DFT results

| crystal | symmetry | case | functional | remark | result | experiment |
|---|---|---|---|---|---|---|
| CdPRb | P6$_3$/mmc | - | a learned potential, harmonic, on a structure that the potential relaxed and DFT didn't | - | frequency of the softest zone-centre optic mode with a machine-learning interatomic potential (negative when imaginary) 49 1/cm; highest Γ-point phonon frequency without LO-TO splitting (machine-learning potential) 283 1/cm; lowest phonon frequency at cell-doubling wavevectors from a machine-learning potential (negative if imaginary) 30 1/cm; largest imaginary phonon frequency from a machine-learning potential (given as negative, 0 if none) 0 1/cm; maximum phonon frequency (machine-learning potential) 333 1/cm; ⟨ω$_{ph}$⟩ (ML potential) 134 1/cm | - |
| H$_2$Sr | Fm-3m | - | a fit to the RPA's screening (on r2SCAN's bands) | - | range-separation parameter of the model dielectric function 1.20 Å⁻¹ | - |
| Na$_3$S$_{12}$Sc$_7$ | P2/m | - | r²SCAN | - | V/N 20.7 Å³ per atom | - |
| Cl$_6$HfRb$_2$ | P-3m1 | - | r2SCAN+rVV10 | - | frequency of the highest optical mode at q = 0 neglecting LO–TO splitting 339 1/cm; frequency of the most intense Raman mode in the 120–400 cm⁻¹ range 165 1/cm; Raman efficiency of the most intense line between 120 and 400 cm⁻¹ 113.2 10⁻⁹ per cm and steradian; Raman efficiency summed over all non-longitudinal modes between 120 and 400 cm⁻¹ 327.4 10⁻⁹ per cm and steradian; integrated intensity of the dominant Raman line in the 120 to 400 cm⁻¹ window normalised to the sum over all lines above 50 cm⁻¹ (LO lines excluded) 31 % | - |
| ClLiO$_4$ | Pnma | - | r²SCAN | - | calculated minimum direct band gap 7.04 eV | - |
| Ba$_2$BeO$_8$P$_2$ | Pc | - | r²SCAN | - | V/N 14.4 Å³ per atom | - |
| Ba3Ti2O7 | Fmm2 | - | r²SCAN | - | static relative permittivity 35.7 | - |
| C$_8$Rb | P6/mmm | - | r²SCAN | - | E$_{form}$ -0.05 eV/atom | C8Rb (Fddd): formation enthalpy = -48.5 kJ/mol (from graphite and excess metal) |
| GeP$_4$Zr | I4/mcm | - | r2SCAN+rVV10 | - | magnetic moment 0.00 μ_B/atom | - |
| Li$_5$BCH$_2$ | P-6m2 | - | r²SCAN | - | minimum plasma frequency over all directions 0.61 eV; largest principal value of the plasma frequency tensor 4.89 eV; r.m.s. velocity on the Fermi surface 7.14 10⁵ m/s; resistivity–MFP product 22.9 10⁻¹⁶ Ω m²; ρ$_{0λ}$ along the optimal transport axis 15.3 10⁻¹⁶ Ω m²; signed spin polarisation of the current (majority +, minority −) 0.0 % | - |
| KIO3 | Cm | - | HSE | - | calculated bandgap energy 3.95 eV | KIO3 (P1): optical gap = 4.02 eV (single crystal, 298 K, optical absorption edge) |
| LaBiWO6 | Pc | - | r²SCAN | - | density ρ 8.26 g/cm³; energy relative to competing phases 32 meV/atom; cohesive energy per atom 6.00 eV/atom | - |
| Ca3Tl8O4 | P-3m1 | - | r²SCAN | - | calculated bandgap energy 0.00 eV | - |
| TiSn2O4 | P42/mbc | - | HSE | - | calculated minimum direct band gap 1.99 eV | optical gap = 1.5 eV (roughly, the onset of the photovoltage, at an unstated temperature, by surface photovoltage spectroscopy, on a powder) |
| tetragonal MoSi$_2$ | - | - | r²SCAN | - | density ρ 6.30 g/cm³; cohesive energy per atom 5.46 eV/atom; DOS at E$_F$ 0.068 per eV per atom | density = 6.2 g/cm³ (tetragonal, 293 K) |
| CaPb2F6 | P-62m | - | r²SCAN | - | density ρ 7.38 g/cm³; cohesive energy per atom 4.54 eV/atom | - |
| AuBa$_6$InN$_2$ | Cm | - | GGA-PBEsol | - | E$_{form}$ -0.53 eV/atom | - |
| Hf$_3$N$_5$Ta | Cm | wavelength: 633, thickness: 10 | r2SCAN, from the optical spectrum | - | plasma frequency ω$_p$ of the free electrons 4.77 eV | - |
| Mn$_2$O$_3$ | R-3 | - | r2SCAN+U | - | V/N 10.3 Å³ per atom | Mn2O3 (Ia-3): volume = 10.48 Å³/atom (diffraction) |
| BaNaP | P-62m | - | r2SCANh | - | calculated bandgap energy 1.71 eV | - |
| COTi$_2$ | R-3m | - | r2SCAN, for the best-conducting or the mean polarisation | above a zero of ε1 at 2.71 eV that is too damped to count | energy ħω_pl of the lowest plasma resonance (highest-conductivity or mean polarisation) 11.12 eV | - |
| IrNaS$_2$ | P-3m1 | - | r2SCAN, of the electrons alone, at long wavelengths | - | birefringence Δn 0.893; optical index n 2.918 | - |
| BaC$_3$Pt | R-3m | - | phonons alone in r2SCAN, at 300 K | - | electron mean free path λ at 300 K (r2SCAN) 37.1 nm | - |
| CrLiSe$_4$Sn | P2/m | - | r2SCAN+rVV10 | - | magnetic moment 0.00 μ_B/atom | - |
| CuOTeY | P4/nmm | element: Cu | PET-OMAD, harmonic (on a structure that the potential relaxed and DFT didn't) | - | frequency of the softest zone-centre optic mode with a machine-learning interatomic potential (negative when imaginary) 56 1/cm; highest Γ-point phonon frequency without LO-TO splitting (machine-learning potential) 482 1/cm; lowest phonon frequency at cell-doubling wavevectors from a machine-learning potential (negative if imaginary) -34 1/cm; largest imaginary phonon frequency from a machine-learning potential (given as negative, 0 if none) -34 1/cm; maximum phonon frequency (machine-learning potential) 550 1/cm | - |
| Cr$_2$NiS$_4$ | C2/m | - | r²SCAN | - | V/N 16.1 Å³ per atom | - |
| Mg$_2$P$_2$Se$_6$ | R-3 | - | r²SCAN | - | smallest splitting between the lowest and next conduction bands near the conduction band minimum 0.07 eV; minimum splitting between the top two valence bands near the VBM 0.25 eV; ⟨m$_h$*⟩ parallel to the layers (r²SCAN) 0.69 m₀ | - |
| LuRhPdGe2 | I-4m2 | - | r²SCAN | - | magnetic moment 0.00 μ_B/atom | - |
| DyInTl$_2$ | P4/mmm | - | PBEsol, quasi-harmonic to first order | - | orientationally averaged linear TEC α at T = 300 K (GGA-PBEsol) 19.5 ppm/°C; thermodynamic Gruneisen parameter γ$_{th}$ from PBEsol at T = 300 K 2.08; thermal pressure coefficient αK_T at 300 K (PBEsol) 3.46 MPa/K | - |
| BeC$_2$K$_2$O$_6$ | C2 | - | r²SCAN | - | V/N 13.9 Å³ per atom | - |
| Li$_4$N$_6$Si$_2$Sr$_3$ | C2/m | - | r²SCAN | - | highest hole effective mass in any crystal direction 9.68 m₀; splitting between the top two valence bands at the VBM 0.69 eV; smallest splitting between the lowest and next conduction bands near the conduction band minimum 0.89 eV; minimum splitting between the top two valence bands near the VBM 0.19 eV; splitting between the spin-up and spin-down conduction band minima 0.00 eV; absolute VBM offset between spin channels 0.00 eV | - |
| Br$_2$Cs$_3$GeI$_3$ | Pmm2 | - | HSE | - | calculated minimum direct band gap 1.79 eV | - |